DFT results

We ran r²SCAN on Cr3WTi2C6 (C2/m) ([010] axis strained uniaxially by -3%) and found that its atomic volume is 9.5 Å^3/atom. We ran PBEsol+SOC on Rh2AuGe (Fm-3m) and found that its atomic volume is 14.6 Å^3/atom. When ordered Mg0.6Hg0.4Se0.2Te0.8 (R3m) (ε_biax = -1% in the (0001) plane) is calculated with MACE-MPA-0+D3(BJ) (machine-learned potential), the atomic volume is 32.3 Å^3/atom. When ScSiGeTaO8 (I-4m2) (ε_biax = +2.4% in the (001) plane) is calculated with PET-MAD-S 1.6 (machine-learned potential), the atomic volume is 11.2 Å^3/atom. When SiI3At (Pmn2_1) (2 GPa) is calculated with r2SCAN+D3(BJ), the atomic volume is 37.5 Å^3/atom. When SrWPO2 (P4/mmm) (4 GPa) is calculated with PET-OMat-S (machine-learned potential), the atomic volume is 16.3 Å^3/atom. We ran PET-MAD-S 1.6 (machine-learned potential) on ScPd2Cd (Fm-3m) and found that its atomic volume is 17.3 Å^3/atom. In the lab, unstrained BaZnSi (P63/mmc) shows a volume of 26.90 Å³/atom (diffraction). We ran PBEsol on BaZnSi (P6_3/mmc) (ε_biax = -1.2% in the (10-10) plane) and found that its atomic volume is 25.4 Å^3/atom. We ran r2SCAN+rVV10 on Ge3SSe2Te3 (P3m1) and found that its atomic volume is 25.1 Å^3/atom. When BiAsTe3 (R3m) is calculated with PET-OMAD-S+D3(BJ) (machine-learned potential), the atomic volume is 28.3 Å^3/atom. When K2TaSBr5 (I4mm) is calculated with PET-OMAD-S (machine-learned potential), the atomic volume is 30.2 Å^3/atom. We ran PET-MAD-S 1.6 (machine-learned potential) on magnesium hexafluorostannate (P4/mmm) (P4/mmm-ordered, unlike-pair fraction 33%) and found that its atomic volume is 16.1 Å^3/atom.